Computed values

Ga2Al2AsP2Sb in Cmm2 by HSE06 → calculated band gap 1.15 eV
Bi1 F1 Te1 in P63mc, No. 186 by AM05 → calculated band gap 1.26 eV
Al1 Na1 O4 Zn2 in I-42m, No. 121 by r²SCAN+D4 → calculated band gap 2.70 eV
Br2 Cl1 I1 in C2/m, No. 12, biaxially strained by -1.5% in the (001) plane by M11-L → calculated band gap 1.57 eV
HfNi3 in Pm-3m by HISS → calculated band gap 0.00 eV
Ba3 Ge1 O1 in Imma, No. 74 by HISS+SOC → calculated band gap 0.35 eV [experiment: Ba3 Ge1 O1 (Pnma): optical gap 0.58 eV (at an unstated temperature, by diffuse reflectance, on a polycrystal)]
ordered RhBiSe0.75S0.25 in R3, No. 146, uniaxial strain ∥ [11-20]: -0.8% by HISS+SOC → calculated band gap 0.75 eV
BaCa2Al in P4/mmm by r²SCAN → calculated band gap 0.00 eV
Sb2 Se2 Te1 in R-3m, No. 166, at 3 GPa by HSE06+D3(BJ) → calculated band gap 0.38 eV
ordered Sn0.5Ge0.5S0.25Se0.75 in R3m, No. 160, uniaxial strain ∥ [11-20]: +1.5% by HSE06 → calculated band gap 0.35 eV
MnCo5Pd2 in I4/mmm by GGA-PBEsol → calculated band gap 0.00 eV
Ga3AlP3As in Pmm2 by EV93 → calculated band gap 1.89 eV
Na2CaZnF6 in Fm-3m by HSE06 → calculated band gap 6.50 eV
Sr2Pd3 in Immm by optB86b-vdW → calculated band gap 0.00 eV
Ag2 Al1 La2 in Immm, No. 71 by HSE06 → calculated band gap 0.00 eV
ordered Cd0.2Hg0.8Se0.2Te0.8 in R3m, No. 160, biaxially strained by +4.5% in the (11-20) plane by HSE06 → calculated band gap 0.00 eV